{"compound": "Zr2HfS6", "space_group": "#12", "system": "two-dimensional structure, 2 layers", "method": "HSE06@PBE", "calculated smallest valence-to-conduction band gap at the same k-point [eV]": 2.205}
{"compound": "GaInSSe", "space_group": "#160", "system": "two-dimensional structure, 1 layer", "method": "r²SCAN+D4", "calculated smallest valence-to-conduction band gap at the same k-point [eV]": 1.791}
{"compound": "ScInN2", "space_group": "I41/amd", "method": "GGA-PBEsol", "calculated smallest valence-to-conduction band gap at the same k-point [eV]": 1.811}
{"compound": "Zr2Se3S3", "space_group": "#6", "system": "two-dimensional structure, 2 layers", "method": "PBE+D3(BJ)", "calculated smallest valence-to-conduction band gap at the same k-point [eV]": 0.339}
{"compound": "(11-20) MgCaS2 surface", "space_group": "#166", "system": "7.7 Å film", "method": "HSE06@PBE", "calculated smallest valence-to-conduction band gap at the same k-point [eV]": 3.309}
{"compound": "Janus SnSSe", "space_group": "P3m1", "system": "sheet, 4 layers", "method": "HSE", "calculated smallest valence-to-conduction band gap at the same k-point [eV]": 1.526}
{"compound": "3R-MoS2", "space_group": "R3m", "system": "sheet, 4 layers", "method": "HSE06@PBE", "calculated smallest valence-to-conduction band gap at the same k-point [eV]": 2.202}
{"compound": "(100) Al2InPAs2 surface", "space_group": "#119", "system": "8.1 Å film", "method": "HSE06@PBE", "calculated smallest valence-to-conduction band gap at the same k-point [eV]": 2.108}
{"compound": "In3Ga2AlP6", "space_group": "C2", "system": "(100) surface, 6.0 Å film", "method": "HSE06@PBE", "calculated smallest valence-to-conduction band gap at the same k-point [eV]": 1.266}
{"compound": "monoclinic GaAlO3", "experiment": "GaAlO3 (alloy, R-3c): band gap = 6.45 eV (film, XPS energy-loss onset)", "method": "HSE06@PBE", "calculated smallest valence-to-conduction band gap at the same k-point [eV]": 5.364}
{"compound": "brookite TiO2", "space_group": "Pbca", "experiment": "band gap = 3.0 eV (brookite)", "method": "GGA-PBE", "calculated smallest valence-to-conduction band gap at the same k-point [eV]": 2.385}
{"compound": "(10-10) B4 ZnO surface", "system": "14.2 Å film", "experiment": "bulk ZnO (wurtzite, P63mc): band gap = 3.2 eV", "method": "HSE06@PBE", "calculated smallest valence-to-conduction band gap at the same k-point [eV]": 2.430}